Calculated properties

Calculations on rhombohedral Ta2MoCo9 (R3m) with PBEsol yield a formation energy of -0.22 eV/atom.
Calculations on 8H-zinc sulphide with Stillinger-Weber (force field) yield a volume of 19.7 Å³/atom. Experimentally, it has a volume of 19.71 Å³/atom (8-layer polytype, diffraction).
With PBEsol, we obtain for tetragonal ordered Al0.5In0.5P (P4/mmm) a formation energy of -0.12 eV/atom.
With PBEsol, we obtain for orthorhombic Fe7Pd (Cmmm) (+1% uniaxial strain along [100]) a density of states within about 0.2 eV of the Fermi level of 0.936 states/eV per atom, a spin polarisation near the Fermi level of -2.38 % and a largest spin moment on one atom of 2.695 μB.